Simulation summary

Q: What does r2SCANh give for magnetoplumbite (PbFe$_{12}$O$_{19}$)?
A: The m$_{spin}$(Fe) is 3.95 Bohr magnetons and the m$_{spin}$(O) is 0.41 Bohr magnetons.

Q: What does PBEsol give for crednerite (CuMnO$_{2}$)?
A: The enthalpy of formation is -1.20 eV atom⁻¹.

Task: estimate the vdW-DF3-opt2 result for InN.
Answer: elastic tensor component C$_{33}$ 214 GPa, elastic tensor component C$_{44}$ 46.4 GPa and elastic tensor component C$_{66}$ 52.9 GPa
Experiment gives InN (P63mc) a C33 of 265 GPa (film, grazing-incidence inelastic x-ray scattering), a C44 of 55 GPa (film, grazing-incidence inelastic x-ray scattering) and a C66 of 58 GPa (film, grazing-incidence inelastic x-ray scattering).

Task: estimate the MS2 result for LiZnP (F-43m).
Answer: cell volume per atom 15.3 Å³/atom
As measured, it has a volume of 16.08 Å³/atom (diffraction).

Q: What does r2SCANh give for rutile TiO2 (P42/mnm)?
A: The cell volume per atom is 10.3 Å³/atom.
In the lab, it shows a volume of 10.41 Å³/atom (diffraction).

Task: estimate the optB88-vdW result for Sr (Fm-3m).
Answer: isotropic modulus of rigidity 7.36 GPa, polycrystalline elastic modulus E 18.5 GPa, isotropic Poisson ratio ν 0.259, elastic tensor component C$_{11}$ 15.8 GPa, elastic tensor component C$_{12}$ 11.4 GPa and elastic tensor component C$_{13}$ 11.4 GPa
Experiment gives it a shear modulus of 6.08 GPa (fcc, 298 K, annealed), a Young's modulus of 16 GPa (fcc), a Poisson's ratio of 0.28 (α (A1), 298 K), a C11 of 14.7 GPa (single crystal, 298 K) and a C12 of 12.04 GPa (from measured phonon spectra).

Task: estimate the HSE06 result for scheelite-type PbWO$_{4}$ (I4$_{1}$/a).
Answer: computed direct band gap 4.70 eV
When it is measured, the band gap is 3.9 eV (scheelite).

Q: What does vdW-DF2 give for wurtz-stannite Li$_{2}$CdGeS$_{4}$?
A: The cell volume per atom is 22.8 Å³/atom.
When it is measured, the volume is 21.10 Å³/atom (296 K, diffraction).

Task: estimate the PBE0 result for argyrodite-type Ag$_{7}$AsS$_{6}$.
Answer: lattice parameter a 10.591 angstrom
Measurements on it find a = 10.475 Å (diffraction).

Task: estimate the r2SCAN+D4 result for A15 Ti$_{3}$Ir.
Answer: total magnetic moment per atom 0.09 μ_B/atom

Task: estimate the BEEF-vdW result for CeTe$_{3}$ (Cmcm).
Answer: m$_{spin}$(Ce) 0.92 Bohr magnetons

Task: estimate the HSE06 result for BaNiF$_{4}$ (Cmc2$_{1}$) (with r2SCAN cell and atomic positions) (remark: on the structure from r²SCAN, of the electrons alone, at long wavelengths).
Answer: refractive index 1.55 and optical anisotropy Δn 0.0402

Q: What does B3LYP give for SrGa$_{2}$O$_{4}$ (P2$_{1}$/c)?
A: The computed energy gap is 5.10 eV.
When SrGa2O4 (phase not stated) is measured, the optical gap is 4.7 eV (optical absorption).

Task: estimate the PBE result for orthorhombic SnSe (Pnma).
Answer: enthalpy of formation -0.44 eV atom⁻¹
Experimentally, it has a formation enthalpy of -21.5 kcal/mol (298 K).

Task: estimate the DD-r2SCANH with spin-orbit coupling result for Sn2P2S6 (Pc) (on the r2SCAN structure).
Answer: computed direct band gap 3.22 eV

Q: What does revPBE give for spinel ZnCo$_{2}$O$_{4}$?
A: The enthalpy of formation is -1.06 eV atom⁻¹.

Q: What does LDA give for Zn$_{2}$Mo$_{3}$O$_{8}$ (P6$_{3}$mc)?
A: The cell volume per atom is 10.6 Å³/atom.
As measured, it has a volume of 11.06 Å³/atom (293 K, diffraction).

Task: estimate the revPBE result for Cs2CuCl4 (Pnma).
Answer: enthalpy of formation -1.38 eV atom⁻¹

Task: estimate the optB88-vdW result for sinoite (Si$_{2}$ON$_{2}$).
Answer: lattice parameter a 8.929 angstrom, lattice parameter b 5.508 angstrom and c-axis length 4.878 angstrom
Measurements on it find a = 8.891, b = 5.478, c = 4.83 Å (diffraction, on the paper's own axes).

Q: What does r2SCAN+rVV10 give for L12-ordered Fe$_{3}$Pt?
A: The lattice parameter a is 3.732 angstrom.
Experimentally, it has a = 3.76 Å (cP4).

Q: What does RPA give for hexagonal VB$_{2}$ (with r2SCAN cell and atomic positions)?
A: The enthalpy of formation is -0.72 eV atom⁻¹.
In experiments on it, the formation enthalpy is -203.8 kJ/mol (hexagonal, 298 K).

Task: estimate the HSE06 result for Ge (with r2SCAN cell and atomic positions).
Answer: computed direct band gap 0.77 eV

Task: estimate the r2SCANh result for hcp Cd (P6$_{3}$/mmc).
Answer: elastic tensor component C$_{33}$ 49.2 GPa, elastic tensor component C$_{44}$ 25.3 GPa and elastic tensor component C$_{66}$ 43.3 GPa
Experiment gives it a C33 of 50.85 GPa (single crystal, 300 K), a C44 of 20.25 GPa (single crystal, 300 K) and a C66 of 37.4 GPa (hcp, single crystal, 298 K).

Task: estimate the BEEF-vdW result for TiAu$_{2}$ (I4/mmm) (remark: in its own antiferromagnetic order).
Answer: total magnetic moment per atom 0.00 μ_B/atom